DFT (PBEsol) run on hexagonal Na6PBi (P-6m2, no. 187), +2.25% (0001) biaxial strain finished: lowest optical phonon at the zone centre (negative if imaginary) = 49.85 cm⁻¹
Stillinger-Weber (force field) run on trigonal CdZnSeTe (P3m1, no. 156), uniaxial strain ∥ [11-20]: +1.6%, transverse dimensions constant finished: lowest optical phonon at the zone centre (negative if imaginary) = 68.44 cm⁻¹
SevenNet-l3i5+D3(BJ) (machine-learned potential) run on matlockite-type calcium hydride bromide, +2% (001) biaxial strain finished: lowest optical phonon at the zone centre (negative if imaginary) = 84.23 cm⁻¹
DFT (PBEsol) run on TiZrO4 (Cmmm), on the lattice of HfZrO4 finished: lowest optical phonon at the zone centre (negative if imaginary) = -288.2 cm⁻¹
PET-OMat-S (machine-learned potential) run on TaSi3C2Ge2 (Pm) finished: lowest optical phonon at the zone centre (negative if imaginary) = 40.27 cm⁻¹
SevenNet-0 (machine-learned potential) run on Na6SbBi (P-6m2) finished: lowest optical phonon at the zone centre (negative if imaginary) = 33.48 cm⁻¹
MACE-MPA-0 (machine-learned potential) run on tetragonal Ni2GeSi (P4/mmm, no. 123) finished: lowest optical phonon at the zone centre (negative if imaginary) = 23.25 cm⁻¹
DFT (PBEsol) run on trigonal lanthanum scandate (LaScO3) (P3m1, no. 156), lattice fixed to that of LaLuO3 finished: lowest optical phonon at the zone centre (negative if imaginary) = 124.3 cm⁻¹, mean electronic relative permittivity = 5.011, long-wavelength refractive index (mean over directions) = 2.239, birefringence (extraordinary less ordinary index) = -0.047 [experimental value: LaScO3 (Pnma): refractive index 2.11 (film, ellipsometry at 400 nm)]
DFT (PBEsol) run on hexagonal hafnium nitride (HfN) (P63/mmc, no. 194), uniaxial strain ε = +1.2% along [0001] finished: lowest optical phonon at the zone centre (negative if imaginary) = 128.0 cm⁻¹
PET-MAD-S 1.6 (machine-learned potential) run on cubic Pt2CuHg (Fm-3m, no. 225) finished: lowest optical phonon at the zone centre (negative if imaginary) = 97.13 cm⁻¹
DFT-LDA run on tetragonal Cu3F2Br4 (I4/mmm, no. 139) (remark: doubtful) finished: lowest optical phonon at the zone centre (negative if imaginary) = 59.58 cm⁻¹
MACE-MPA-0 (machine-learned potential) run on tetragonal Ba3ZrNb2O9 (P4/mmm, no. 123) finished: lowest optical phonon at the zone centre (negative if imaginary) = 60.10 cm⁻¹
PET-MAD-S 1.6 (machine-learned potential) run on tetragonal ScCu4Al8 (I4/mmm, no. 139) finished: lowest optical phonon at the zone centre (negative if imaginary) = 78.86 cm⁻¹
DFT (PBEsol) run on hexagonal RbSn2AsBr2 (P-6m2, no. 187) finished: lowest optical phonon at the zone centre (negative if imaginary) = 43.42 cm⁻¹
DFT (PBEsol) run on zircon-type scandium phosphate (I41/amd, no. 141), uniaxial strain ε = +0.75% along [110] finished: lowest optical phonon at the zone centre (negative if imaginary) = 121.0 cm⁻¹, mean electronic relative permittivity = 3.837, long-wavelength refractive index (mean over directions) = 1.959
DFT-LDA run on rhombohedral Mg2AsI (R3m, no. 160), -3% (0001) biaxial strain finished: lowest optical phonon at the zone centre (negative if imaginary) = 30.69 cm⁻¹
DFT (PBEsol) run on ZrSiO4 (F-43m), -0.5% biaxial strain in the (110) plane (remark: doubtful) finished: lowest optical phonon at the zone centre (negative if imaginary) = 24.59 cm⁻¹
PET-OMat-S (machine-learned potential) run on rhombohedral Ga5AlN6 (R3, no. 146) finished: lowest optical phonon at the zone centre (negative if imaginary) = 149.7 cm⁻¹
DFT-LDA run on AsSbSeTe2 (P21/m) finished: lowest optical phonon at the zone centre (negative if imaginary) = 49.37 cm⁻¹
PET-MAD-S 1.6+D3(BJ) (machine-learned potential) run on monoclinic Cu2In2S3Se (C2, no. 5) finished: lowest optical phonon at the zone centre (negative if imaginary) = 58.52 cm⁻¹
DFT (PBEsol) run on Pb2SnNb3O9 (P-3m1) finished: lowest optical phonon at the zone centre (negative if imaginary) = -61.70 cm⁻¹
DFT (PBEsol) run on trigonal CdBe3S3Se (P3m1, no. 156) finished: lowest optical phonon at the zone centre (negative if imaginary) = 49.56 cm⁻¹, mean electronic relative permittivity = 5.920, long-wavelength refractive index (mean over directions) = 2.433, birefringence (extraordinary less ordinary index) = 0.108
PET-MAD-S 1.6 (machine-learned potential) run on trigonal SbGa5As6 (P31m, no. 157) finished: lowest optical phonon at the zone centre (negative if imaginary) = 46.60 cm⁻¹
GFN1-xTB (tight binding) run on In3AlGa2N6 (P31m) finished: lowest optical phonon at the zone centre (negative if imaginary) = 80.91 cm⁻¹